Computed values

With PBE, we obtain for C incorporated on the N sublattice (next to 3 Si) in ordered Ge1.5Si1.5N4 (space group P-6, #174) (1 out of 16) a lattice constant a of 7.956 Å, a lattice constant c of 3.013 Å, a mean distance from the doped site to its 3 nearest neighbours of 1.834 Å and a change in volume per atom of 1.514 %.

Calculations on Au incorporated on the Pt sublattice in Cu6NiPt (space group P4/mmm, #123) (1 out of 4) with PBEsol yield a lattice constant a of 3.621 Å, a lattice constant c of 7.181 Å, a mean distance from the doped site to its 12 nearest neighbours of 2.607 Å and a change in volume per atom of 0.462 %.

Calculations on Zn incorporated on the Pt sublattice in L12 Pt3Ni (space group Pm-3m, #221) (Zn doping level: 8.33%) with PBEsol yield a lattice constant a of 3.814 Å, a mean distance from the doped site to its 12 nearest neighbours of 2.684 Å and a change in volume per atom of -0.880 %.

Calculations on C incorporated on the N sublattice (site 1 of 8) in Al2GaInN4 (space group Cm, #8) (1 out of 16) with r2SCAN yield a lattice constant a of 11.90 Å, a lattice constant b of 3.244 Å, a lattice constant c of 11.30 Å, a mean distance from the doped site to its 4 nearest neighbours of 2.014 Å and a change in volume per atom of 0.968 %.

Calculations on AlPdHf (space group F-43m, #216) with PBEsol yield a lattice constant a of 6.140 Å, a density of 8.948 g/cm³, a mean distance to the nearest neighbour of 2.659 Å and a shortest distance between two atoms of 2.659 Å.

With PBE, we obtain for Au substituting for Ni in Hf2PtNiGe2 (space group P-4m2) (1 in 4) a lattice constant a of 4.297 Å, a lattice constant c of 6.116 Å, a mean distance from the doped site to its 8 nearest neighbours of 2.704 Å and a change in volume per atom of 2.483 %.

With PBEsol, we obtain for AlSc2Y2N5 (space group Cm, #8) a lattice constant a of 10.12 Å, a lattice constant b of 4.618 Å, a lattice constant c of 7.166 Å, a density of 5.006 g/cm³, a mean distance to the nearest neighbour of 2.149 Å and a β of the conventional cell of 133.7 °.

Experimentally, LaCuGa3 (I4mm) has a = 4.284, c = 10.448 Å (293 K, diffraction). With PBEsol, we obtain for LaCuGa3 (space group I4mm) a lattice constant a of 4.249 Å and a lattice constant c of 10.29 Å.